With r²SCAN, we obtain for a 2D sheet of MoReSe4 (remark: doubtful: it includes the strain energy of another functional's geometry) a formation energy per atom of -0.4 eV atom⁻¹.
With GGA-PBE, we obtain for bcc Fe (Im-3m) a volume per atom of 11 Å³ per atom. As measured, it has a volume of 11.77 Å³/atom (300 K, diffraction).
Calculations on AlB2N3 (Amm2) (at 1 GPa) with HSE06@PBE yield a calculated Eg (direct) of 4.577 eV.
Calculations on Hf2SSeTe2 (P3m1) (ordered P3m1 structure with 30% unlike-atom pairs) with PW91 yield a calculated VBM–CBM gap of 0.0 eV.
With r²SCAN, we obtain for bcc Ru a calculated VBM–CBM gap of 0.0 eV. In the lab, Ru (P63/mmc) shows a band gap of 0 eV (a metal, no gap).
Calculations on In2SSe (Pmn21) with LDA (remark: doubtful: it relaxed to a cell whose proportions differ from the given one's by over 8%) yield a calculated VBM–CBM gap of 0.4 eV.
With LDA, we obtain for Co2Si (Fm-3m) (NM calculation) a volume per atom of 11 Å³ per atom. As measured, Co2Si (Pnma) has a volume of 10.89 Å³/atom (diffraction).
Calculations on AsNb3P2 (Cm) ((010) plane strained biaxially by -1%) with r²SCAN yield a lattice constant a of 11.92 Å, a cell parameter along the b axis of 3.419 Å, a c-axis length of 9.987 Å, a theoretical density of 7.063 g/cm^3, a mean nearest-neighbour (NN) spacing of 2.537 Å and a minimum first-shell coordination distance d_min of P of 2.503 Å.
Calculations on InN2Sc (R-3m) (uniaxially strained by -1.5% along [0001]) with GGA-PBEsol yield a static dielectric constant of 41.
Calculations on sellaite (F2Mg) with GGA-PBEsol yield a lattice constant a of 4.625 Å, a c-axis length of 3.055 Å, a theoretical density of 3.166 g/cm^3, a mean nearest-neighbour (NN) spacing of 1.984 Å, a minimum first-shell coordination distance d_min of Mg of 1.984 Å and a largest Mg–ligand distance in the first coordination shell of 1.997 Å. In the lab, it shows a = 4.621 Å (tetragonal) and a density of 3.148 g/cm³ (theoretical density).
Calculations on α-BeO (uniaxially strained by +3% along [11-20], zero transverse strain) with MACE-MPA-0 (machine-learned potential) yield an E(ε) − E(0) of 6.999 meV per atom and a σ_uniaxial (tensile > 0) of 10.24 GPa.
With PBE+U, we obtain for FO3V2 (C2/m) a maximum local spin moment of 1.910 μ_B.